First-principles data

A sheet of NbSeI2 (+1.2% biaxial strain in its plane) was studied in DFT (PBE), where its electron affinity χ equals 4.47 eV.
CoAg3 [P-6m2] (-1% biaxial strain in the (0001) plane) was studied in RPBE, where its DOS near E<sub>F</sub> (about ±0.2 eV) equals 0.689 states/eV per atom, its ⟨v<sub>F</sub>⟩ equals 4.660 10⁵ m/s, its spin polarization near E<sub>F</sub> equals -58.76 % and its highest spin magnetic moment among all atomic sites equals 1.850 μB.
In experiments on HfSiO4 (I41/amd), the volume is 10.73 Å³/atom (diffraction). HfSiO4 [P-4m2] was studied in DFT (PBE), where its volume equals 10.4 Å^3/atom.
Within PBE+U, orthorhombic CoCuGeO<sub>4</sub> [Imma] is found to have a formation energy from the elements of -1.51 eV per atom.
tetragonal Co<sub>2</sub>SSe [P4mm] was studied in DFT-LDA (remark: doubtful: it includes the strain energy of another functional's geometry), where its formation energy from the elements equals -0.46 eV per atom.
Within MACE-MPA-0 (machine-learned potential), tetragonal LaNi<sub>2</sub>Sn<sub>2</sub> [I4/mmm] (at a pressure of 2 GPa) is found to have a volume of 20.8 Å^3/atom.
Measurements on Rb2ZrCl6 (Fm-3m) find a volume of 29.29 Å³/atom (diffraction). K2PtCl6-type rubidium hexachlorozirconate was studied in DFT (PBEsol), where its volume equals 28.6 Å^3/atom.
Within MACE-MPA-0 (machine-learned potential), monoclinic lutetium orthotantalate (LuTaO<sub>4</sub>) [P2<sub>1</sub>] is found to have a wavenumber of the lowest-lying optical phonon at the Brillouin zone centre (negative if imaginary) of 98.72 cm-1.